First-principles data

Compound	Symmetry	Case	measured	Method	Remark	Result
wolframite-type NiMoO4	P2/c	-	NiMoO4 (C2/m): ordered moment = 1.62 μB (for Ni, 1.5 K, neutron powder diffraction)	HLE17	-	highest spin magnetic moment among all atomic sites 1.605 μB
hafnium iron copper phosphide (Hf4FeCuP2)	Pm	-	-	AM05	-	computed bandgap 0.0 eV
TiPdNiAl	P-6m2	+2% biaxial strain in the (10-10) plane, other dimensions held	-	vdW-DF2	-	DOS within ~0.2 eV of EF 0.822 states/eV per atom
tungsten tantalum carbide (W2Ta3C5)	R-3m	-	-	PET-OMAD-S (machine-learned potential)	-	minimum optical phonon frequency ω_min at the Γ point (imaginary modes negative) 57.23 cm-1
intermetallic Ir3AgCu4	Cm	+1% biaxial strain parallel to (001)	-	optB88-vdW	-	DOS within ~0.2 eV of EF 1.052 states/eV per atom
intermetallic Zr3Ir2RhIn3	P-62m	-	-	GGA-PBEsol	-	bulk modulus 158 GPa
intermetallic Ir5Ni3	I-4m2	-	-	MACE-MPA-0 (machine-learned potential)	-	ΔHf 0.0 eV per atom
BeNaAgSiSe4	C2	-	-	PET-OMat-S (machine-learned potential)	-	maximum zone-centre vibrational frequency of the computational cell 540.2 cm-1; ΔE relative to the I-4 ordered structure (100% unlike pairs) 33.25 meV atom⁻¹
intermetallic Ti3Sn5	Pmmm	-	-	GGA-PBEsol	-	V/N 21 Å^3/atom
intermetallic FeCoNi4	P21/m	-	-	GGA-PBEsol	-	ΔHf 0.0 eV per atom
ordered Zn0.5Cd0.5Sn2O3	Pm	-	-	GGA-PBEsol	-	computed lowest direct bandgap 1.081 eV
TaCoSi	F-43m	-	-	WC	-	bulk modulus 237 GPa
MnP-type IrSi	Pnma	+4.5% uniaxial strain along [010]	IrSi (Pnma): a = 5.558, b = 3.211, c = 6.273 Å (diffraction, on the paper's own axes); unstrained IrSi (Pnma): density = 13.1 g/cm³	r²SCAN	-	lattice parameter a 5.489 Å; lattice parameter b 3.416 Å; c 6.138 Å; density ρ 12.71 g/cm^3; mean distance to the closest neighbouring atom 2.405 Å; distance from iridium to the closest atom in its first coordination shell 2.405 Å
NbPt4Se8Te2	P3m1	pressurized to 0.5 GPa	-	PBEsol+DMFT	-	largest persistent d-electron local moment in the paramagnet 0.299 μB; maximum instantaneous local moment of a d shell 1.770 μB; quasiparticle mass enhancement factor m*/mb 1.125
Nb (niobium metal)	-	strained +1.8% in shear between [110] and [001]	-	SCAN	doubtful: the k-mesh, or the interpolation on it, may be too coarse	E_strain 0.366 meV atom⁻¹; shear stress σs 0.255 GPa
intermetallic Mo3Rh2Ni	P-6m2	-	-	vdW-DF-C09	-	DOS within ~0.2 eV of EF 0.973 states/eV per atom
AlAu3O6	P-1	-	-	GGA-PBEsol	doubtful: it relaxed to a cell whose proportions differ from the given one's by over 8%	bulk modulus 140 GPa
Si4CSn2Ge	P1	-	-	optPBE-vdW	-	DOS within ~0.4 eV of EF 0.278 states/eV per atom
CsCl-type calcia	-	pressurized to 4 GPa	CaO (Fm-3m) at ambient pressure: volume = 13.95 Å³/atom (298 K, diffraction)	SCAN+rVV10	-	V/N 12 Å^3/atom
intermetallic TiMoCo3Pt3	P-4m2	-0.75% biaxial strain parallel to (001)	-	EAM (force field)	-	V/N 14 Å^3/atom
Co4ZnGa3	P4/mmm	-	-	DFT-LDA	-	DOS within ~0.2 eV of EF 0.382 states/eV per atom
Cr	Im-3m	-	volume = 11.99 Å³/atom (diffraction)	DFT-LDA	-	V/N 11 Å^3/atom
Ga6AlPSb6	Imm2	-	-	HISS	-	computed lowest direct bandgap 1.356 eV; directionally averaged hole effective mass (harmonic mean) 0.203 m₀
C18H16N4O2	P-1	at 4 GPa	C18H16N4O2 (P-1): a = 5.416, b = 7.29, c = 10.426 Å (single crystal, 293 K, single-crystal X-ray diffraction, on the paper's own axes)	r2SCAN+D3(BJ)	-	lattice parameter a 4.988 Å; lattice parameter b 6.616 Å; c 9.694 Å; density ρ 1.766 g/cm^3; mean distance to the closest neighbouring atom 1.152 Å; distance from hydrogen to the closest atom in its first coordination shell 1.076 Å
magnesium vanadium oxide (Mg5VO6)	C2/m	-	-	GGA-PBEsol	-	ΔHf -2.6 eV per atom
C6H11AuCl2S3	P212121	-	volume = 12.47 Å³/atom (173 K, diffraction)	rVV10	-	V/N 12 Å^3/atom
strontium bismuth oxide (Sr2Bi2O7)	C2/m	-	-	SevenNet-0 (machine-learned potential)	-	bulk modulus 55 GPa
Mg3Se2S	Pm	-	-	HSE	-	computed lowest direct bandgap 3.835 eV
intermetallic TiCu2Al4	R-3m	-	-	PBEsol+DMFT	-	largest persistent d-electron local moment in the paramagnet 0.199 μB; maximum instantaneous local moment of a d shell 1.711 μB; quasiparticle mass enhancement factor m*/mb 1.143
NiSb2Se6	C2/m	-	-	HISS	-	computed bandgap 0.0 eV
lead scandium bismuth oxide (Pb2ScBiO6)	Fm-3m	-	-	SevenNet-0 (machine-learned potential)	without LO-TO splitting	highest Γ-point phonon frequency 772 cm-1
WS3 (tungsten trisulphide)	P-1	-	-	HSE06+D3(BJ)	-	DOS within ~0.4 eV of EF 0.117 states/eV per atom